Calculated properties

rock-salt yttrium monoselenide (Fm3̄m, cubic), +2% (001) biaxial strain by DFT-r2SCAN => volume 25 Å³/atom; vs observed: unstrained YSe (Fm-3m): volume = 23.19 Å³/atom (diffraction)
ZnBa₂N₂ (I4/mmm, tetragonal) by DFT-PBEsol => volume 22 Å³/atom; vs observed: volume = 22.51 Å³/atom (diffraction)
CrB-type niobium monoboride by DFT-r2SCAN => volume 11 Å³/atom; vs observed: volume = 11.39 Å³/atom (diffraction)
marcasite FeS2 (Pnnm) by DFT-PBE => volume 14 Å³/atom; vs observed: volume = 13.61 Å³/atom (diffraction)
AlBAs₂ (P3m1, trigonal) by MACE-MPA-0 (machine-learned potential) => volume 19 Å³/atom
sodium hydrogen fluoride (NaHF₂) (R3̄m, rhombohedral) by PET-OMAD-S (machine-learned potential) => volume 12 Å³/atom; vs observed: volume = 11.98 Å³/atom (diffraction)
O1-lithium titanium disulfide by DFT-r2SCAN => volume 16 Å³/atom; vs observed: volume = 16.03 Å³/atom (diffraction)
NaKCl₂ (P4/mmm, tetragonal) by DFT-PBEsol => volume 27 Å³/atom